| compound | case | functional | calculated lowest direct band-gap energy E_dir [eV] | experiment |
|---|---|---|---|---|
| 3C-aluminum nitride | under biaxial strain of +1.6% in the (001) plane | GW (G0W0@PBE) | 5.345 | AlN (F-43m): smallest direct gap 5.93 eV (film, spectroscopic ellipsometry) |